First-principles data

Calculations on MnCo [Pmma, orthorhombic] (+0.5% biaxial strain in the (001) plane) with HSEsol yield a density of states within about 0.2 eV of the Fermi level of 0.420 states/eV per atom, a mean Fermi velocity of 5.792 10⁵ m/s, an energy relative to the unstrained cell of 1.125 meV/atom and a mean in-plane stress, positive in tension of 3.631 GPa.
With LDA, we obtain for Cs3K3TeS2Se3 [R3, rhombohedral] a mean electron mass of 0.41 electron masses.
Calculations on CsGeF3 [R3c, rhombohedral] with PBEsol yield an elastic Debye temperature of 120.9 K.
With r²SCAN+rVV10, we obtain for Si3Ge2Sn [I-4m2, tetragonal] (at 2 GPa) a volume of 22.4 Å³ per atom.
Experiment gives unstrained VPt (P4/mmm) a volume of 14.08 Å³/atom (diffraction). With OFR2, we obtain for L10 VPt (+4.5% biaxial strain in the (100) plane) a volume of 14.9 Å³ per atom.
Calculations on Hf3MoIr2 [Cmmm, orthorhombic] with RPA@r²SCAN yield an energy of formation of -0.75 eV per atom.
Calculations on RbLiMgSe2 [I-4m2, tetragonal] with TM yield a mean electron mass of 0.25 electron masses.
With r2SCAN, we obtain for InGa3P3As [R3m, rhombohedral] a density of 4.595 g/cm³, a mean distance to the nearest neighbour of 2.397 Å, a lattice constant a of 3.971 Å, a lattice constant c of 39.05 Å and a mean distance from the As site to its 4 nearest neighbours of 2.443 Å.